Computed values

PBEsol run on tetragonal ScInAl2N4 (space group P-4m2), biaxially strained by -1.2% in the (100) plane finished: atomic volume = 12.3 A^3/atom
MACE-MPA-0 (machine-learned potential) run on trigonal CoNi3Pd2 (space group P3m1) finished: atomic volume = 12.7 A^3/atom
PBEsol run on rhombohedral InB4NAs4 (space group R3m), biaxially strained by -2.4% in the (10-10) plane finished: atomic volume = 13.5 A^3/atom
HISS run on CaLa2Cd3 (space group P4/mmm) finished: atomic volume = 30.4 A^3/atom
r²SCAN+rVV10 run on orthorhombic VClBr3 (space group Pmn21), 2 GPa finished: atomic volume = 27.7 A^3/atom
HSE06 run on ZrGeSb (space group P4/nmm) finished: atomic volume = 20.9 A^3/atom
PBEsol run on Pb2Fe2OS2F2 (space group I4/mmm) finished: atomic volume = 15.7 A^3/atom
r²SCAN run on rhombohedral EuIrGe2 (space group R-3m) finished: atomic volume = 19.9 A^3/atom
HSE06 run on monoclinic YIn2AlN4 (space group Pm) finished: atomic volume = 14.6 A^3/atom
SevenNet-0 (machine-learned potential) run on NiAs-type vanadium monosulfide (space group P63/mmc) finished: atomic volume = 13.3 A^3/atom; vs lab value: volume = 14.21 Å³/atom (diffraction)
LDA run on orthorhombic CaNi2PtAl2 (space group Cmmm) finished: atomic volume = 15.1 A^3/atom
r²SCAN+D3(BJ) run on rhombohedral nickel(II) telluride (space group R-3m), uniaxial strain ∥ [1-100]: +2% finished: atomic volume = 21.0 A^3/atom; vs lab value: unstrained NiTe (P63/mmc): volume = 18.15 Å³/atom (diffraction)
BLYP run on RbBrF2 (space group P63/mmc) (remark: doubtful: it relaxed to a cell whose proportions differ from the given one's by over 8%) finished: atomic volume = 29.4 A^3/atom
HSE06 run on cubic Fr2TlInI6 (space group Fm-3m) finished: atomic volume = 49.3 A^3/atom
HSE06 run on hexagonal tantalum mononitride (space group P-62m), biaxially strained by +0.8% in the (0001) plane finished: atomic volume = 11.4 A^3/atom; vs lab value: unstrained TaN (P-62m): volume = 11.34 Å³/atom (diffraction)
PBE0 run on Na2AgCl3 (space group Immm), -1% biaxial strain in the (001) plane finished: atomic volume = 22.1 A^3/atom
HSE06 run on cubic Sc2CdGa (space group Fm-3m) finished: atomic volume = 20.3 A^3/atom
r²SCAN+SOC run on cubic MgTiZnPt (space group F-43m) finished: atomic volume = 15.5 A^3/atom
LDA run on CuCrSe2 (space group R3m) finished: atomic volume = 18.0 A^3/atom; vs lab value: volume = 18.89 Å³/atom (diffraction)
r²SCAN+D4+SOC run on wurtzite indium(III) antimonide finished: atomic volume = 34.8 A^3/atom; vs lab value: InSb (F-43m): volume = 33.85 Å³/atom (diffraction)
mBEEF run on quartz-type germanium oxide, uniaxial strain ∥ [1-100]: +0.8% finished: atomic volume = 14.1 A^3/atom; vs lab value: unstrained GeO2 (P3221): volume = 13.53 Å³/atom (diffraction)
SevenNet-l3i5 (machine-learned potential) run on tetragonal BaIr2BP (space group I4mm) finished: atomic volume = 19.0 A^3/atom
PBEsol run on tetragonal BaSrCa2Sb2O (space group I4mm) finished: atomic volume = 28.2 A^3/atom
rev-vdW-DF2 run on KRhTe2 (space group P-3m1) finished: atomic volume = 28.9 A^3/atom
MACE-MPA-0 (machine-learned potential) run on rutile-type chromium dioxide (remark: not the ground state) finished: atomic volume = 10.1 A^3/atom; vs lab value: volume = 9.50 Å³/atom (diffraction)
SevenNet-0+D3(BJ) (machine-learned potential) run on orthorhombic Hf2SnGeO8 (space group C222) finished: atomic volume = 13.2 A^3/atom
rVV10 run on hexagonal NdHI2 (space group P63/mmc) finished: atomic volume = 28.6 A^3/atom
MS2 run on orthorhombic WMoAl2 (space group Cmmm) finished: atomic volume = 15.2 A^3/atom
LDA run on tetragonal AgCd2AlTe4 (space group I-42m), biaxially strained by -1.5% in the (001) plane finished: atomic volume = 30.3 A^3/atom
HSE06 run on monoclinic NiCu4 (space group C2/m) finished: atomic volume = 11.6 A^3/atom
LDA run on orthorhombic MgZn3Y2Si4 (space group Fmmm) finished: atomic volume = 17.2 A^3/atom
vdW-DF run on scheelite-type barium molybdate, biaxially strained by +1.5% in the (001) plane finished: atomic volume = 18.3 A^3/atom; vs lab value: unstrained BaMoO4 (I41/a): volume = 16.67 Å³/atom (298 K, diffraction)